Simulation summary

Calculations on Sc₂AlN₃ (space group Immm) with r2SCAN meta-GGA (remark: without LO-TO splitting) yield a highest optical phonon frequency at Γ of 639 cm^-1.
Calculations on BiAlO₃ (space group R3m) (+3% biaxial strain in the (0001) plane) with GGA-PBEsol yield an atomic volume of 11.8 Å^3/atom.
With PET-OMat-S (machine-learned potential), we obtain for CoPt3GeSi3 (space group Pm) (+0.75% uniaxial strain along [100]) an energy difference ΔE with respect to the unstrained lattice of 0.367 meV atom⁻¹ and a uniaxial stress σ (positive in tension) of 1.067 GPa.
Calculations on ZrCr₂N₃ (space group P3̄m1) with PET-OMat-S (machine-learned potential) yield a lowest zone-centre optic mode frequency (negative when imaginary) of 128.0 cm^-1.
Calculations on SiGe (space group Amm2) (+1.2% biaxial strain in the (100) plane) with Tersoff (force field) yield a lowest zone-centre optic mode frequency (negative when imaginary) of 126.0 cm^-1.
Calculations on RhAl (space group P3m1) with GGA-PBEsol yield a resistivity–mean free path product in the basal plane of 5.885 10⁻¹⁶ Ω m² and a ρ × λ parallel to the c axis of 20.06 10⁻¹⁶ Ω m².
Calculations on CsLaAl2Ge2 (space group Pmm2) (+2.4% biaxial strain in the (001) plane, other dimensions held) with SevenNet-0 (machine-learned potential) yield an energy difference ΔE with respect to the unstrained lattice of 8.003 meV atom⁻¹ and a mean biaxial stress (tension positive) of 1.823 GPa.
Calculations on TaC (space group F-43m) with r2SCAN meta-GGA yield an average DOS within approximately ±0.2 eV of the Fermi level of 0.320 states/eV per atom and a mean carrier speed at the Fermi energy of 7.598 10⁵ m/s.
Calculations on beta-BaCu₂S₂ (+1% uniaxial strain along [100]) with GGA-PBEsol (remark: without LO-TO splitting) yield a highest optical phonon frequency at Γ of 299 cm^-1.
With PBE+rVV10L, we obtain for HfZrSiGeO₈ (space group I4̄m2) (+3.6% biaxial strain in the (001) plane) an electron band mass of 2.32 m0.
Calculations on In2GeSnO7 (space group Cm) with MACE-MPA-0+D3(BJ) (machine-learned potential) yield an atomic volume of 14.0 Å^3/atom.
With vdW-DF-C09, we obtain for BiVO₄ (space group P4̄m2) an average DOS within approximately ±0.2 eV of the Fermi level of 0.292 states/eV per atom.
Calculations on TaZrSi₂ (space group Pmc2₁) with MACE-MPA-0 (machine-learned potential) yield a VRH shear modulus G of 101.2 GPa and a Hill Young's modulus EH of 254.1 GPa.
Calculations on Bi₃Sb (space group Pm) with DFT-LDA yield a lowest zone-centre optic mode frequency (negative when imaginary) of 29.59 cm^-1.
With GGA-PBE, we obtain for YMnS₃ (space group P6₃/mmc) a theoretical density of 3.595 g/cm^3, a mean nearest-neighbour distance of 2.442 Å, a unit cell dimension a of 4.177 Å, a unit-cell edge length c of 14.67 Å and a first-shell ⟨d⟩ at the S site of 2.387 Å.
With Stillinger-Weber (force field), we obtain for Cd₇SeSTe₅ (space group Cm) (remark: without LO-TO splitting) a highest optical phonon frequency at Γ of 341 cm^-1.
Calculations on Sn₃As₄ (space group P6₃/m) with PET-MAD-S 1.6 (machine-learned potential) yield an atomic volume of 33.0 Å^3/atom.
With rev-vdW-DF2, we obtain for alpha-SeBr a theoretical energy gap of 0.78 eV.
Calculations on MoSSe (space group P6̄m2) with optB88-vdW yield a theoretical energy gap of 0.54 eV. When MoSSe (P3m1) is measured, the band gap is 1.96 eV (film, 1 layer, 13 K, scanning tunnelling spectroscopy).
Calculations on ZrSe₂ (space group P4₂/nmc) with PET-OMat-S (machine-learned potential) (remark: doubtful: it includes the strain energy of another functional's geometry) yield an E_form of -1.07 eV atom⁻¹.
Calculations on La₂ScV (space group Pmm2) (on the lattice of La2ScNb) with DFT-LDA yield a mean nearest-neighbour distance of 3.094 Å and a mean bond length between the V site and its 12 nearest neighbours of 3.244 Å.
Calculations on GeSc₂Se₄ (space group I4̄m2) with GGA-PBEsol yield an orientationally averaged effective hole mass (harmonic average) of 0.459 m0.
Calculations on RuCoIrPtSi₈ (space group Pmm2) (-2.4% biaxial strain in the (001) plane) with GGA-PBEsol yield a unit cell dimension a of 3.762 Å, a lattice parameter b of 5.789 Å, a unit-cell edge length c of 7.943 Å, a theoretical density of 7.410 g/cm^3, a mean nearest-neighbour distance of 2.353 Å and a shortest Pt nearest-neighbour distance of 2.462 Å.
Calculations on Ba₂AlNbO₆ (space group Fm3̄m) with GGA-PBE yield a lowest zone-centre optic mode frequency (negative when imaginary) of 136.8 cm^-1.